Task: estimate the PET-MAD-S 1.6 (machine-learned potential) result for La4In3 (#148) (remark: without LO-TO splitting).
Answer: highest-frequency Γ mode without LO–TO splitting 117 1/cm

When SnS2 (P-3m1) is measured, the highest zone-centre phonon is 339 cm⁻¹ (single crystal, room-temperature far-infrared reflectivity).
Q: What does r²SCAN+rVV10 give for tin(IV) sulfide (#14) (remark: without LO-TO splitting)?
A: The highest-frequency Γ mode without LO–TO splitting is 391 1/cm.

Q: What does MACE-MPA-0 (machine-learned potential) give for barium indium oxide (#12) (remark: without LO-TO splitting)?
A: The highest-frequency Γ mode without LO–TO splitting is 520 1/cm.

Q: What does MACE-MPA-0 (machine-learned potential) give for Hf5Co (#65) (remark: without LO-TO splitting)?
A: The highest-frequency Γ mode without LO–TO splitting is 139 1/cm.

Task: estimate the SevenNet-0 (machine-learned potential) result for CaZrN2 (#166) (cell parameters taken from SrZrN2) (remark: without LO-TO splitting).
Answer: highest-frequency Γ mode without LO–TO splitting 532 1/cm

Q: What does HSE give for Pd2Ga3 (#194) (remark: without LO-TO splitting)?
A: The highest-frequency Γ mode without LO–TO splitting is 196 1/cm.

Q: What does DFT-LDA give for MnPt2Al (Cmmm) (remark: not the ground state; without LO-TO splitting)?
A: The highest-frequency Γ mode without LO–TO splitting is 291 1/cm.

Q: What does SevenNet-l3i5 (machine-learned potential) give for InSbSTe2 (Imm2) (remark: without LO-TO splitting)?
A: The highest-frequency Γ mode without LO–TO splitting is 181 1/cm.

Q: What does PET-OMat-S (machine-learned potential) give for Sc4CuZnGa2 (R-3m) (remark: without LO-TO splitting)?
A: The highest-frequency Γ mode without LO–TO splitting is 230 1/cm.

Q: What does GGA-PBEsol give for Rb3Cl2Br (#164) (remark: without LO-TO splitting)?
A: The highest-frequency Γ mode without LO–TO splitting is 146 1/cm.

Task: estimate the SevenNet-l3i5 (machine-learned potential) result for Cs3RbS2 (P-4m2) (remark: without LO-TO splitting).
Answer: highest-frequency Γ mode without LO–TO splitting 155 1/cm

Q: What does rVV10 give for CBr2Se4 (#33) (under an applied pressure of 0.5 GPa) (remark: without LO-TO splitting)?
A: The highest-frequency Γ mode without LO–TO splitting is 833 1/cm.

Task: estimate the PET-MAD-S 1.6 (machine-learned potential) result for ZrPo (P63/mmc) (remark: without LO-TO splitting).
Answer: highest-frequency Γ mode without LO–TO splitting 168 1/cm

Q: What does PET-OMAD-S (machine-learned potential) give for Sn3SeTe2 (#139) (cell parameters taken from Pb3SeTe2) (remark: without LO-TO splitting)?
A: The highest-frequency Γ mode without LO–TO splitting is 90 1/cm.

Q: What does GGA-PBEsol give for Ba3Ta2CrO9 (P-3m1) (remark: without LO-TO splitting)?
A: The highest-frequency Γ mode without LO–TO splitting is 722 1/cm.

Task: estimate the MACE-MPA-0 (machine-learned potential) result for KNaSe (#129) (remark: without LO-TO splitting).
Answer: highest-frequency Γ mode without LO–TO splitting 199 1/cm

Q: What does MACE-MPA-0 (machine-learned potential) give for HfZrGeO6 (P3m1) (remark: without LO-TO splitting)?
A: The highest-frequency Γ mode without LO–TO splitting is 584 1/cm.

Task: estimate the PET-OMat-S (machine-learned potential) result for CdMg3S3Te (#160) (remark: without LO-TO splitting).
Answer: highest-frequency Γ mode without LO–TO splitting 305 1/cm

Task: estimate the MACE-MPA-0 (machine-learned potential) result for Sr2Cu2HgO2Se2 (#139) (remark: without LO-TO splitting).
Answer: highest-frequency Γ mode without LO–TO splitting 566 1/cm

Experiment gives C6Cl4O2 (P21/c) at ambient pressure a highest zone-centre phonon of 1690 cm⁻¹ (powder, FTIR absorption).
Q: What does SevenNet-l3i5+D3(BJ) (machine-learned potential) give for C6Cl4O2 (#14) (under an applied pressure of 3 GPa) (remark: without LO-TO splitting)?
A: The highest-frequency Γ mode without LO–TO splitting is 1714 1/cm.

Task: estimate the MEAM (force field) result for NiFeCo6 (#65) (remark: without LO-TO splitting).
Answer: highest-frequency Γ mode without LO–TO splitting 286 1/cm

Q: What does MACE-MPA-0 (machine-learned potential) give for Ti5Ru4Al (#123) (remark: without LO-TO splitting)?
A: The highest-frequency Γ mode without LO–TO splitting is 334 1/cm.

Q: What does PET-OMat-S (machine-learned potential) give for Rb2LiAgBr2Cl2 (#25) (remark: without LO-TO splitting)?
A: The highest-frequency Γ mode without LO–TO splitting is 275 1/cm.

Q: What does SevenNet-l3i5 (machine-learned potential) give for Sc3Cu2Ag3 (P-62m) (remark: without LO-TO splitting)?
A: The highest-frequency Γ mode without LO–TO splitting is 216 1/cm.